Computed values

tetragonal Mg₂SSe (space group I4̄2d, #122)
functional: r2SCAN
cell volume per atom: 24.3 Å3/atom

orthorhombic ZrMo₂O₈ (space group Pmn2₁, #31), -1% [001] uniaxial strain
functional: PET-MAD-S 1.6 (machine-learned potential)
cell volume per atom: 18.0 Å3/atom
experiment: unstrained ZrMo2O8 (Pmn21): volume = 17.87 Å³/atom (diffraction)

tetragonal BePbZn₂S₄ (space group I4̄2m, #121)
functional: PBEsol
cell volume per atom: 20.3 Å3/atom

rock-salt InN (space group Fm3̄m, #225), -2.4% (110) biaxial strain
functional: LDA
cell volume per atom: 11.8 Å3/atom
experiment: unstrained InN (P63mc): volume = 15.39 Å³/atom (diffraction)

tetragonal Ta₄Au (space group I4/m, #87), +2% (110) biaxial strain
functional: PET-OMAD-S (machine-learned potential)
cell volume per atom: 17.8 Å3/atom

tetragonal Be₂SSe (space group P4̄m2, #115), 1.5 GPa
functional: PET-OMat-S+D3(BJ) (machine-learned potential)
cell volume per atom: 15.0 Å3/atom

3R-MoSe₂
functional: LDA
cell volume per atom: 19.6 Å3/atom

MgSnO3 (space group Cmcm)
functional: TM
cell volume per atom: 10.9 Å3/atom

cubic CuZnGe (space group F4̄3m, #216)
functional: HSE06
cell volume per atom: 16.0 Å3/atom

orthorhombic SiO₂ (space group Ibam, #72)
functional: rigid-ion Morse (force field)
cell volume per atom: 12.1 Å3/atom
experiment: SiO2 (P3221): volume = 13.03 Å³/atom (diffraction)

rhombohedral RuAg₄ (space group R3̄m, #166)
functional: HSE06
cell volume per atom: 16.7 Å3/atom

orthorhombic TiMo (space group Cmmm, #65)
functional: LAK
cell volume per atom: 16.6 Å3/atom